DFT results

We ran GGA-PBEsol on alpha-Hf (-1.5% biaxial strain in the (10-10) plane) and found that its atomic volume is 21.1 Å³/atom. In the lab, unstrained Hf (P63/mmc) shows a volume of 22.38 Å³/atom (diffraction). We ran PET-OMat-S (machine-learned potential) on ordered GeSe0.5Te0.5 (R-3m, no. 166) and found that its atomic volume is 24.9 Å³/atom. When ordered Hf0.5Zr0.5Si0.75Ge0.25 (Pm, no. 6) is calculated with PET-MAD-S 1.6 (machine-learned potential), the atomic volume is 17.6 Å³/atom. We ran optB88-vdW on PbSiGe2 (P-4m2, no. 115) and found that its atomic volume is 27.8 Å³/atom. When Ge6SSe2Te3 (C2, no. 5) (+0.5% biaxial strain in the (001) plane) is calculated with GGA-PBE, the atomic volume is 25.6 Å³/atom. When In3P2As (C2221, no. 20) is calculated with GFN1-xTB (tight binding), the atomic volume is 27.0 Å³/atom. When GaSc2Y3N6 (P3m1, no. 156) (-1.6% biaxial strain in the (11-20) plane) is calculated with MACE-MPA-0 (machine-learned potential), the atomic volume is 12.5 Å³/atom. We ran SevenNet-l3i5 (machine-learned potential) on NaTa3O8 (Pmmn) and found that its atomic volume is 14.8 Å³/atom. In experiments on NaTa3O8 (Ibam), the volume is 11.05 Å³/atom (diffraction). We ran GGA-PBE on HfSi (P63/mmc, no. 194) (at 3 GPa) and found that its atomic volume is 19.6 Å³/atom. As measured, HfSi (Pnma) at ambient pressure has a volume of 16.97 Å³/atom (diffraction). When InTlS3 (R3m, no. 160) (+2% biaxial strain in the (0001) plane) is calculated with vdW-DF, the atomic volume is 26.3 Å³/atom. When C54-TiSi2 (+1% uniaxial strain along [001]) is calculated with GGA-PBE, the atomic volume is 14.3 Å³/atom. Experimentally, unstrained TiSi2 (Fddd) has a volume of 14.14 Å³/atom (diffraction). When cubic HfPbO3 (started as Pm-3m) is calculated with GGA-PBE, the atomic volume is 14.4 Å³/atom. Measurements on HfPbO3 (Pbam) find a volume of 13.97 Å³/atom (diffraction). When Al2Cu5Ag (R-3m, no. 166) is calculated with BLYP, the atomic volume is 14.1 Å³/atom. When Sn5Ge11 (P3m1) (at 3 GPa) is calculated with GFN1-xTB (tight binding), the atomic volume is 25.7 Å³/atom. We ran GGA-PBE on Nb2Ta2CN3 (P4/mmm, no. 123) (at 2 GPa) and found that its atomic volume is 10.8 Å³/atom. When ZrZn2Ga (P4/mmm) is calculated with revPBE, the atomic volume is 17.1 Å³/atom. We ran GGA-PBE on Ge2SSe (R-3m) and found that its atomic volume is 21.3 Å³/atom. When ordered Mg0.25Zn0.75O (P3m1, no. 156) is calculated with GGA-PBEsol, the atomic volume is 11.9 Å³/atom. We ran r²SCAN on CsKH6SnO6 (R3, no. 146) (+3% biaxial strain in the (0001) plane) and found that its atomic volume is 11.8 Å³/atom. We ran r²SCAN on ZrSrO3 (Pm-3m, no. 221) (at 20 GPa) and found that its atomic volume is 13.0 Å³/atom. In the lab, ZrSrO3 (Pnma) at ambient pressure shows a volume of 13.79 Å³/atom (diffraction). We ran WC on Zn5MgO6 (P-3m1, no. 164) (-2% uniaxial strain along [11-20]) and found that its atomic volume is 9.5 Å³/atom. We ran PW91 on SnHfSe4 (P-4m2, no. 115) and found that its atomic volume is 25.7 Å³/atom. We ran MACE-MPA-0+D3(BJ) (machine-learned potential) on HfSSe (P-3m1, no. 164) (P-3m1 order with 12% unlike pairs) and found that its atomic volume is 22.9 Å³/atom. We ran GGA-PBE on BeAl (P-6m2) (at 8 GPa) and found that its atomic volume is 11.9 Å³/atom. We ran GGA-PBEsol on TiNa4P2O9 (Cmme, no. 67) (+1% uniaxial strain along [001]) and found that its atomic volume is 13.0 Å³/atom. We ran WC on CoMoSi4 (Cmmm) and found that its atomic volume is 12.8 Å³/atom. When V3B4 (Immm, no. 71) (-2% biaxial strain in the (010) plane) is calculated with r²SCAN, the atomic volume is 8.2 Å³/atom. As measured, unstrained V3B4 (Immm) has a volume of 8.52 Å³/atom (diffraction). We ran DFT-LDA on 1T-TiTe2 and found that its atomic volume is 24.3 Å³/atom. Measurements on it find a volume of 26.76 Å³/atom (diffraction). We ran GGA-PBEsol on ZrSe2 (Pca21, no. 29) and found that its atomic volume is 22.5 Å³/atom. We ran GFN1-xTB (tight binding) on ordered AlAs0.25P0.75 (P-43m, no. 215) (+1.5% biaxial strain in the (111) plane) and found that its atomic volume is 21.9 Å³/atom. When ordered CdS0.5Se0.5 (R3m, no. 160) is calculated with DFT-LDA, the atomic volume is 25.7 Å³/atom. We ran r²SCAN+rVV10 on ordered Al0.6In0.2Ga0.2N (R3m, no. 160) and found that its atomic volume is 9.3 Å³/atom.